At the hybrid DFT (HSE06) level, Fe2Na3O5 (No. 1) shows an Eg^HSE06 of 1.54 eV.
According to hybrid DFT (HSE06), MnCrLi3P2 (No. 25) has an Eg^HSE06 of 0.55 eV.
According to hybrid DFT (HSE06), WAgF8 (No. 186) has an Eg^HSE06 of 2.64 eV.
At the hybrid DFT (HSE06) level, U2YbON2 (No. 139) shows an Eg^HSE06 of 0.00 eV.
At the hybrid DFT (HSE06) level, Ni4O5 (No. 12) shows an Eg^HSE06 of 0.00 eV.
At the hybrid DFT (HSE06) level, MnCuO3 (No. 2) shows an Eg^HSE06 of 2.38 eV.
At the hybrid DFT (HSE06) level, NiMn6Cl14 (P-3) shows an Eg^HSE06 of 3.41 eV.
At the hybrid DFT (HSE06) level, La2NiMnO6 (P63/mmc) shows an Eg^HSE06 of 0.00 eV. Experimentally, La2NiMnO6 (P21/c) has a band gap of 1.4 eV.
At the hybrid DFT (HSE06) level, Li3MgNi4O8 (C2/m) shows an Eg^HSE06 of 1.55 eV.
According to hybrid DFT (HSE06), K3Mn2P2F (P4/nmm) has an Eg^HSE06 of 1.30 eV.
According to hybrid DFT (HSE06), monoclinic GaTlSe2 has an Eg^HSE06 of 1.99 eV. Measurements on it find a band gap of 1.95 eV (monoclinic, indirect).
According to hybrid DFT (HSE06), NiCs2F5 (No. 123) has an Eg^HSE06 of 3.68 eV.
At the hybrid DFT (HSE06) level, Ca2CoAlO5 (Ima2) shows an Eg^HSE06 of 0.00 eV.
According to hybrid DFT (HSE06), Cr3O4 (No. 71) has an Eg^HSE06 of 0.54 eV.
According to hybrid DFT (HSE06), NiPbO3 (No. 161) has an Eg^HSE06 of 1.03 eV.
At the hybrid DFT (HSE06) level, RhNiF7 (No. 74) shows an Eg^HSE06 of 0.57 eV.